[HSE06+D3] Rn [Im-3m], at 1.5 GPa: atomic volume = 56.2 Å^3/atom
[EAM (force field)] Cu₂Ag [P6₃/mmc]: atomic volume = 14.1 Å^3/atom
[DFT (LDA)] CaCd2P2 [P-3m1], +1% biaxial strain in the (0001) plane: atomic volume = 21.2 Å^3/atom [expt.: unstrained CaCd2P2 (P-3m1): volume = 22.28 Å³/atom (diffraction)]
[TASK] RbZnAs [P6₃/mmc]: reciprocal of the direction-averaged inverse hole effective mass = 0.171 mₑ
[DFT-HSE06] LiNbO2 [P63/mmc], -2.4% uniaxial strain along [11-20]: atomic volume = 9.3 Å^3/atom [expt.: unstrained LiNbO2 (P63/mmc): volume = 9.66 Å³/atom (diffraction)]
[DFT-HSE06] Sr₃Ca₃HfO₈ [C2/m], +1% uniaxial strain parallel to [001]: calculated Eg^dir = 5.477 eV, strain energy per atom = 0.672 meV/atom, applied uniaxial stress (σ > 0 for tension) = 1.498 GPa
[HSE06+D3(BJ)] C10H4N2S2 [P-1], at 4 GPa: lowest zone-center optical phonon frequency (negative if imaginary) = 74.73 cm⁻¹
[DFT-r2SCAN] Gd2Mn2O7 [C2/m], -2.4% uniaxial strain along [100]: density of states N(E) averaged over approximately EF ± 0.4 eV = 0.215 states/eV per atom, spin polarization ratio near the Fermi energy = 100 %, highest spin moment of any atom = 6.779 μ_B, strain energy per atom = 3.299 meV/atom, applied uniaxial stress (σ > 0 for tension) = -2.904 GPa
[AM05+SOC] FeCoPt₂ [P4/mmm]: density of states N(E) averaged over approximately EF ± 0.2 eV = 0.809 states/eV per atom, highest spin moment of any atom = 2.946 μ_B, largest orbital moment magnitude on any atom = 0.077 μ_B
[mBEEF] Sc4SeO2 [R-3m]: density of states N(E) averaged over approximately EF ± 0.2 eV = 0.464 states/eV per atom
[PET-OMat-S+D3(BJ) (machine-learned potential)] Cs₄Ca₄AsPSb₂ [C2]: energy relative to the ordered I4mm structure = -3.929 meV/atom
[DFT-HSE06] AlB2-type NbB2 [P6/mmm], +3.6% biaxial strain in the (10-10) plane: atomic volume = 9.6 Å^3/atom
[r2SCAN+D3(BJ)] Cs₆GaBAs₄ [C2] (remark: doubtful): reciprocal of the direction-averaged inverse hole effective mass = 2.071 mₑ
[DD-r2SCANH] Mg3CrO6 [R3]: calculated Eg^dir = 1.822 eV, median optical transition energy = 3.277 eV
[PBEsol+DMFT] FeCo₄Sn₅ [P4/mmm], constrained to the FeCo₄Al₅ lattice: largest screened d-shell local moment in the paramagnetic phase = 0.287 μ_B, maximum equal-time d-shell moment = 1.543 μ_B, quasiparticle mass enhancement = 1.329
[DFT-HSE06] PbCd2SeTe2 [P3m1], at 2 GPa (remark: doubtful): reciprocal of the direction-averaged inverse hole effective mass = 0.360 mₑ
[rVV10] Xe [Im-3m], at 4 GPa: atomic volume = 41.7 Å^3/atom
[DFT-HSE06] CdSe [P6₃/mmc] (remark: doubtful): calculated energy gap = 0.98 eV [expt.: CdSe (phase not stated): band gap = 1.83 eV (single crystal, 80 K, direct)]
[DFT-HSE06] Al₃AuO₆ [P-1], at 4 GPa: cell length a = 2.943 Å, lattice parameter b = 5.013 Å, c = 6.867 Å, theoretical density = 6.329 g cm⁻³, nearest-neighbor distance averaged over all atoms = 1.819 Å, shortest Au–X distance (X in the first shell) = 1.950 Å
[DFT-r2SCAN] Na₂ZnMnCl₆ [R3] (remark: doubtful): reciprocal of the direction-averaged inverse hole effective mass = 1.323 mₑ
[PET-MAD-S 1.6 (machine-learned potential)] NbSi5C6 [P-4m2] (remark: without LO-TO splitting): highest phonon wavenumber at q = 0 (without LO–TO splitting) = 879 cm⁻¹
[DFT-HSE06] InCl₃, nanosheet, constrained to the InBr₃ lattice (remark: doubtful): reciprocal of the direction-averaged inverse hole effective mass = 5.879 mₑ
[SevenNet-l3i5 (machine-learned potential)] Nb₂WMoCo₈ [P3m1]: bulk modulus B0 = 244 GPa
[DFT-HSE06] TlCu3Se2 [C2/m], +3% biaxial strain in the (001) plane: calculated energy gap = 1.13 eV